Computed values

| formula | symmetry | case | theory | remark | result | measured |
|---|---|---|---|---|---|---|
| MgTiPtPd | F-43m | - | GGA-PBEsol | - | energy of formation -0.75 eV per atom | - |
| As3GaP2Sb4 | Imm2 | - | r²SCAN | - | volume 27.9 Å³ per atom | - |
| intermetallic WCo | P4/mmm | - | GGA-PBEsol | without LO-TO splitting | top optical phonon 236 cm⁻¹ | - |
| HfTa2W3C6 (hafnium tantalum tungsten carbide) | P4/mmm | on the lattice of HfTa2Nb3C6 | HISS | - | calculated band gap 0.00 eV | - |
| AgAsF6Rb2 | Fm-3m | - | DFT-LDA | - | calculated smallest direct gap 2.959 eV | - |
| Mg4S4SnTe | R3m | - | PET-OMat-S (machine-learned potential) | - | energy of formation -1.08 eV per atom | - |
| LiAgPbF6 (lithium silver lead fluoride) | P312 | - | GGA-PBEsol | - | lowest optical phonon at the zone centre (negative if imaginary) -26.25 cm⁻¹ | - |
| intermetallic YPtAu2 | I4/mmm | - | GGA-PBEsol | - | volume 18.2 Å³ per atom | - |
| La5Ag | P4/mmm | +1% biaxial strain in the (110) plane | r²SCAN+rVV10 | - | volume 32.8 Å³ per atom | - |
| YRhC2 (yttrium rhodium carbide) | Amm2 | -2% uniaxial strain along [010] | GGA-PBEsol | without LO-TO splitting | top optical phonon 1424 cm⁻¹ | - |
| As2GeRb2 | Ibam | - | GGA-PBEsol | - | bulk modulus 20 GPa | - |
| Ga3PAs2 | Cmc21 | - | B3LYP | - | calculated smallest direct gap 2.099 eV | - |
| Ca4Sc2Ga4O13 (calcium scandium gallium oxide) | I-42m | - | SevenNet-l3i5 (machine-learned potential) | - | energy of formation -2.57 eV per atom | - |
| Ge3C | P-3m1 | - | HSE | doubtful: it includes the strain energy of another functional's geometry | energy of formation 0.59 eV per atom | - |
| Cu2GeTe3 | Imm2 | -0.75% uniaxial strain along [001] | GGA-PBEsol | - | volume 26.1 Å³ per atom | - |
| CsNaAu2F8 (cesium sodium gold fluoride) | Imm2 | - | GGA-PBEsol | without LO-TO splitting | top optical phonon 605 cm⁻¹ | - |
| ScZrZn | P4/nmm | - | HSE | - | elastic constant C33 109.7 GPa; elastic constant C44 77.69 GPa; Poisson's ratio (Hill average) 0.256; longitudinal speed of sound in a polycrystal 5.253 km/s; transverse speed of sound in a polycrystal 3.010 km/s; elastic Debye temperature 361.8 K | - |
| half-Heusler HfPtGe | F-43m | +2.4% uniaxial strain along [001] | optB88-vdW | - | energy relative to the unstrained cell 4.151 meV/atom; uniaxial stress, positive in tension 2.808 GPa | - |
| Ti2Bi5Se12 (titanium bismuth selenide) | C2/m | - | r²SCAN+rVV10 | - | energy of formation -0.59 eV per atom | - |
| Ga7NAs6 | I-4m2 | - | r²SCAN | - | lattice constant a 3.901 Å; lattice constant c 38.22 Å; density 5.434 g/cm³; mean distance to the nearest neighbour 2.366 Å | - |
| LaO6PtSb | P312 | +1.6% biaxial strain in the (0001) plane | r²SCAN | - | static permittivity 13.6 | - |
| AsCuLi2S4 | I-42m | - | r²SCAN | - | energy of formation -0.73 eV per atom | - |
| In | Cmcm | - | BEEF-vdW | - | density of states within about 0.4 eV of the Fermi level 0.494 states/eV per atom; Drude plasma energy (mean over directions) 8.671 eV; resistivity times mean free path, ρλ (mean over directions) 8.962 10⁻¹⁶ Ω m² | In (I4/mmm): plasma energy 10.9 eV (unrestricted Drude plus two-Lorentz fit) |
| ZrSiC2 | P3m1 | at 5 GPa | SOGGA11 | - | lowest optical phonon at the zone centre (negative if imaginary) 170.1 cm⁻¹ | - |
| Ta2RhNiCu2Al2 | P-4m2 | on the lattice of Hf2RhNiCu2Al2 | DFT-LDA | - | calculated band gap 0.00 eV | - |
| ZrTiO4 (zirconium titanium oxide) | C2 | +3% biaxial strain in the (001) plane | r²SCAN | doubtful: two programs disagree under PBEsol | mean lattice thermal conductivity at 300 K 4.853 W/(m K); mean lattice thermal conductivity at 300 K with a single isotope of each element 4.873 W/(m K) | - |
| Pt6Ag2B (platinum silver boride) | Fm-3m | - | BEEF-vdW | - | volume 15.6 Å³ per atom | - |
| AgCuGa | P-6m2 | - | HSE | - | elastic constant C13 57.04 GPa; elastic constant C33 140.6 GPa; elastic constant C44 23.18 GPa; Poisson's ratio (Hill average) 0.335; longitudinal speed of sound in a polycrystal 4.033 km/s; transverse speed of sound in a polycrystal 2.008 km/s | - |
| intermetallic ZrCdGa2 | P4/mmm | - | BEEF-vdW | without LO-TO splitting | top optical phonon 205 cm⁻¹ | - |
| CMoNZr2 | C2 | - | r²SCAN | - | mean distance from the Mo site to its 4 nearest neighbours 2.170 Å | - |
| Li4AgI5 (lithium silver iodide) | R3m | - | DFT-LDA | - | volume 30.6 Å³ per atom | - |
| Fe7Al2 | P-3m1 | +3.6% biaxial strain in the (0001) plane | r²SCAN | - | density of states within about 0.2 eV of the Fermi level 0.491 states/eV per atom; spin polarisation near the Fermi level -37.72 %; largest spin moment on one atom 2.760 μB; energy relative to the unstrained cell 33.97 meV/atom; mean in-plane stress, positive in tension 11.77 GPa | - |